Simulation summary

Formula; Space group; Case; Theory; Remark; Result; expt.
tetragonal Li4MgZnCd2As4; I-42m; -; LDA; -; formation energy from the elements -0.55 eV per atom; -
monoclinic TlSbP2S6; P2_1; In at the Tl position, 1 of 4 replaced; r²SCAN+rVV10; doubtful: it includes the strain energy of another functional's geometry; ΔE_sub 0.47 eV; -
monoclinic CrTeSe4; P2/m; -; PBEsol+DMFT; -; "maximum long-time d-shell magnetic moment in the paramagnetic phase 2.898 μ_B; largest instantaneous d-electron local moment 3.206 μ_B"; -
Ca2AgCu3Sn4; P-4m2; neutral Ca vacancy, 30-atom cell, from the pure elements; PET-OMAD-S (machine-learned potential); -; defect formation energy 2.98 eV; -
hexagonal Pd-Ag compound PdAg3; P6_3/mmc; -; HISS; -; computed band gap 0.00 eV; -
trigonal Pb2CdSTe2; P-3m1; (11-20) surface plane, slab thickness = 10.8 Å; LDA; -; EA 4.15 eV; -
orthorhombic Na3H2I; Immm; -; GGA-PBEsol; -; minimum optical phonon frequency ω_min at the Γ point (imaginary modes negative) 69.32 1/cm; -
monoclinic HfPtSe3Te; C2/m; -; LDA; -; near-Fermi-level density of states (DOS, window half-width ≈ 0.4 eV) 0.264 states/eV per atom; -
PtSbS; P213; Se substituting for S, 1 in 8; GGA-PBEsol; -; near-Fermi-level density of states (DOS, window half-width ≈ 0.4 eV) 0.417 states/eV per atom; -
MnNi5; -; (10-10) film, about 7 Å thick ({11-20} on the underlying hexagonal axes), with Co for the outermost Ni; vdW-DF-cx; -; net magnetic moment μ 1.45 μB/atom; -
tetragonal barium cobalt boride (BaCo2B2); I4/mmm; (101) surface plane, slab thickness = 13.7 Å; mBEEF; doubtful: it includes the strain energy of another functional's geometry; surface energy 1.57 J m-2; -
ZrTeS4; C2/m; sheet, 1 layer; r²SCAN+D3(BJ); doubtful; electron effective mass m* 0.22 m0; -
rhombohedral barium strontium platinum silicide (BaSrPtSi); R3m; (11-20) surface plane, slab thickness = 4.3 Å; r²SCAN+SOC; -; computed band gap 0.00 eV; -
scheelite-type ScVO4; -; Pb at the vanadium position, 1 of 4 replaced; r²SCAN+rVV10; -; "computed widest DOS gap near the Fermi level E_F 2.390 eV; computed E_LUMO − E_HOMO 0.000 eV"; undoped ScVO4 (I41/amd): optical gap 3.49 eV (77 K, lowest band of the luminescence excitation spectrum)
NiAs-type SnCu; P6_3/mmc; Ga at the Cu position, 1 of 16 replaced; optB88-vdW; doubtful: it includes the strain energy of another functional's geometry; ΔE_sub 0.06 eV; -
monoclinic Rb2CN2; C2/m; neutral Rb vacancy, simulation box of 35 atoms; optB88-vdW; -; "total spin magnetic moment of the cell 1 μ_B; largest atomic spin magnetic moment 0.091 μ_B"; -
orthorhombic Y-Rh-Pt compound YRhPt; Imma; neutral Y vacancy, simulation box of 36 atoms; GGA-PBEsol; doubtful: it relaxed to a cell whose proportions differ from the given one's by over 8%; near-Fermi-level density of states (DOS, window half-width ≈ 0.4 eV) 0.733 states/eV per atom; -
Mg3Y3Cu2Zn; P31m; Ni substituting for Cu, 1 in 6; vdW-DF3-opt1; -; near-Fermi-level density of states (DOS, window half-width ≈ 0.4 eV) 0.774 states/eV per atom; -
tetragonal ordered LaIn0.5Ga0.5; P4/mmm; (110) surface plane, slab thickness = 5.4 Å; optB88-vdW; -; work function 3.07 eV; -
Mn5Si3-type Nb5Si3; -; In at the Si position, 1 of 12 replaced; r²SCAN+SOC; doubtful: it includes the strain energy of another functional's geometry; ΔE_sub 2.20 eV; -
monoclinic Ga-Al compound Ga5Al7; C2/m; neutral Ga vacancy (next to 8 Al and 4 Ga), simulation box of 36 atoms; SCAN+rVV10; -; near-Fermi-level density of states (DOS, window half-width ≈ 0.4 eV) 0.393 states/eV per atom; -
monoclinic Pb3Sn2S2Te3; Cm; (010) surface plane, slab thickness = 8.7 Å; PET-OMAD-S (machine-learned potential); -; surface energy 0.29 J m-2; -
tetragonal Ta-Cr compound TaCr2; I4_1/amd; -; GGA-PBEsol; -; near-Fermi-level density of states (DOS, window half-width ≈ 0.4 eV) 1.055 states/eV per atom; -
trigonal tantalum vanadium nitride (TaVN); P3m1; (11-20) surface plane, slab thickness = 6.0 Å; HSE06; doubtful: it includes the strain energy of another functional's geometry; surface energy 2.98 J m-2; -